Simulation summary

tetragonal Cr<sub>2</sub>TaO<sub>6</sub> (P4<sub>2</sub>/mnm, #136)
functional: PBE
volume per atom: 10.6 Å³/atom

tetragonal CoMnMoO<sub>6</sub> (P-42<sub>1</sub>m, #113)
functional: r2SCAN+rVV10
volume per atom: 10.0 Å³/atom

monoclinic SbTe<sub>5</sub>SI<sub>3</sub> (P2<sub>1</sub>/m, #11)
functional: r2SCAN+D4
volume per atom: 37.1 Å³/atom

K2CoI3F (Cm)
functional: r2SCAN+U
volume per atom: 41.0 Å³/atom

trigonal Hg<sub>3</sub>SbF<sub>6</sub> (P-31m, #162)
functional: r2SCAN+rVV10
volume per atom: 16.4 Å³/atom

tetragonal LaEuMg (I4mm, #107)
functional: PBE
volume per atom: 34.3 Å³/atom

InTa3O9 (P-1)
functional: r²SCAN
volume per atom: 12.1 Å³/atom

tetragonal Mg<sub>2</sub>NiCo<sub>2</sub>O<sub>5</sub> (I4/mmm, #139)
functional: r2SCAN+U
volume per atom: 9.4 Å³/atom

orthorhombic Lu<sub>2</sub>Ni<sub>3</sub>Si<sub>5</sub> (Ibam, #72)
functional: r²SCAN
volume per atom: 14.3 Å³/atom

CsRbO2 (C2221)
functional: r²SCAN
volume per atom: 24.2 Å³/atom

triclinic PaXeF<sub>9</sub> (P1, #1)
functional: r2SCAN+D4
volume per atom: 15.6 Å³/atom

NiAs-type VP (P63/mmc)
functional: r²SCAN
volume per atom: 14.0 Å³/atom
experiment: volume 13.62 Å³/atom (diffraction)

triclinic V<sub>3</sub>Tc<sub>2</sub>F<sub>15</sub> (P-1, #2)
functional: r2SCAN+U
volume per atom: 13.1 Å³/atom

NaMnPO4·H2O (Pmn21)
functional: r2SCAN+U+rVV10
volume per atom: 10.4 Å³/atom

rhombohedral Fe<sub>3</sub>Mo(SO<sub>4</sub>)<sub>6</sub> (R3, #146)
functional: r²SCAN
volume per atom: 13.2 Å³/atom

(Br2)(NH3)2 (R-3m)
functional: rev-vdW-DF2
volume per atom: 12.5 Å³/atom

orthorhombic Mg<sub>3</sub>OsH<sub>6</sub> (Cmc2<sub>1</sub>, #36)
functional: r²SCAN
volume per atom: 10.4 Å³/atom

tetragonal Nb<sub>3</sub>Si (I-4, #82)
functional: PBE
volume per atom: 17.1 Å³/atom
experiment: Nb3Si (Pm-3m): volume 18.79 Å³/atom (diffraction)

cubic TaMo (Pm-3m, #221)
functional: r²SCAN
volume per atom: 16.6 Å³/atom

hexagonal InGa<sub>3</sub>O<sub>3</sub>N<sub>2</sub> (P6<sub>3</sub>mc, #186)
functional: r²SCAN
volume per atom: 11.5 Å³/atom

orthorhombic NiF<sub>4</sub> (Cmce, #64)
functional: r²SCAN
volume per atom: 11.3 Å³/atom

CaMnCl4 (I4_1/a, No. 88)
functional: r2SCAN+U+rVV10
volume per atom: 23.9 Å³/atom

NdFe2SiC (Cmcm, No. 63)
functional: PBE
volume per atom: 14.0 Å³/atom

trigonal LiScS<sub>2</sub> (P-3m1, #164)
functional: r²SCAN
volume per atom: 18.1 Å³/atom